Simulation summary

At the GFN1-xTB (tight binding) level, 2H-tungsten diselenide (-1.2% uniaxial strain along [0001]) shows an energy relative to the unstrained cell of 0.681 meV/atom and a uniaxial stress, positive in tension of -1.036 GPa.

At the GFN1-xTB (tight binding) level, SnGeSi [Imm2] (+3% uniaxial strain along [100]) shows a volume of 26 Å³ per atom.

According to LDA, Cs2Nb2I3Br3 [Amm2] (+0.5% biaxial strain in the (001) plane) has a longest distance from Br to its first shell of neighbours of 2.743 Å and a strain normal to the (001) plane of -0.475 %.

At the r2SCAN+D3(BJ) level, MoN [I4/mmm] shows a density of states within about 0.2 eV of the Fermi level of 0.443 states/eV per atom, a mean Fermi velocity of 4.896 10⁵ m/s and an energy relative to the P63mc structure of 282.5 meV/atom.

According to PBEsol, WMo2Al [Ama2] (-2.4% uniaxial strain along [001]) has a volume of 15 Å³ per atom.

According to PET-OMat-S (machine-learned potential), CsKAgGaCl6 [P42/mmc] (remark: without LO-TO splitting) has a top optical phonon of 271 cm⁻¹.

At the PBE level, the Co-Ag-Cu compound CoAgCu2 [C2/m] (+3% biaxial strain in the (001) plane) shows a density of states within about 0.2 eV of the Fermi level of 0.900 states/eV per atom, a mean Fermi velocity of 2.770 10⁵ m/s, a spin polarisation near the Fermi level of -65.04 %, a largest spin moment on one atom of 1.618 μB, an energy relative to the unstrained cell of 9.691 meV/atom and a mean in-plane stress, positive in tension of 3.920 GPa.

According to r2SCANh, BaTiSi3O9 [P-6c2] (+1% biaxial strain in the (10-10) plane) has a calculated band gap of 4.6 eV.

At the PBEsol level, SnAs2Se4 [I-4m2] shows a density of states within about 0.2 eV of the Fermi level of 0.252 states/eV per atom.

According to r2SCAN, magnesium zinc sulfide (Mg5ZnS6) [P4/mmm] has a bulk modulus of 82 GPa.

According to PET-OMat-S (machine-learned potential), sulfur [Pbam] (at 4.5 GPa) has a volume of 19 Å³ per atom. Experimentally, S (Fddd) at ambient pressure has a volume of 25.52 Å³/atom (diffraction).

According to SevenNet-0 (machine-learned potential), ε-iron monosilicide [P213] (-3% uniaxial strain along [001], other dimensions held) has an energy relative to the unstrained cell of 8.239 meV/atom and a uniaxial stress, positive in tension of -8.761 GPa.

At the PET-OMAD-S (machine-learned potential) level, Mg2BePAs [P3m1] (remark: without LO-TO splitting) shows a top optical phonon of 392 cm⁻¹.

At the GFN1-xTB (tight binding) level, ordered Sn0.6Ge0.2Si0.2 [R3m] (-3% biaxial strain in the (0001) plane) shows a volume of 28 Å³ per atom.

According to r2SCAN, lithium platinum oxide (Li8PtO6) [R-3] (at 2.5 GPa) has a hole mass (harmonic mean over directions) of 2.501 m_e.

According to revTPSS, palladium has a bulk modulus of 208 GPa. In the lab, it shows a bulk modulus of 180.8 GPa (298 K, isothermal).

At the optB88-vdW level, the Ir-Ag-Ga compound IrAgGa6 [P-6m2] (at 6 GPa) shows a density of states within about 0.2 eV of the Fermi level of 0.387 states/eV per atom.

According to PET-MAD-S 1.6 (machine-learned potential), InAlNSb [R3m] (-1.5% uniaxial strain along [1-100]) has a volume of 21 Å³ per atom.

At the r2SCAN+rVV10 level, antimony [Pm-3m] (at 1.5 GPa) shows a volume of 28 Å³ per atom. Experiment gives Sb (Pm-3m) at ambient pressure a volume of 31.55 Å³/atom (diffraction).

At the WC level, WMoSi2C4 [P3m1] (P3m1 order with 40% unlike pairs) (remark: doubtful: it includes the strain energy of another functional's geometry) shows an energy relative to the P3m1 order with 20% unlike pairs of 98.91 meV/atom.

At the PBEsol level, CaAgNiP2 [I-4m2] (on the lattice of BaAgNiP2) shows a density of states within about 0.2 eV of the Fermi level of 0.529 states/eV per atom.

According to PBEsol, Si3Ge2Sn [P3m1] (+3.6% biaxial strain in the (0001) plane) has a lowest optical phonon at the zone centre (negative if imaginary) of 53.42 cm⁻¹.

At the rev-vdW-DF2 level, CrNiAs2Se6 [C2] (at 8 GPa) shows a density of states within about 0.2 eV of the Fermi level of 0.304 states/eV per atom, a spin polarisation near the Fermi level of -4.66 % and a largest spin moment on one atom of 2.200 μB.

According to PBE, tantalum molybdenum oxide (TaMoO4) [P21/c] has a net moment of 0.5 μB per atom.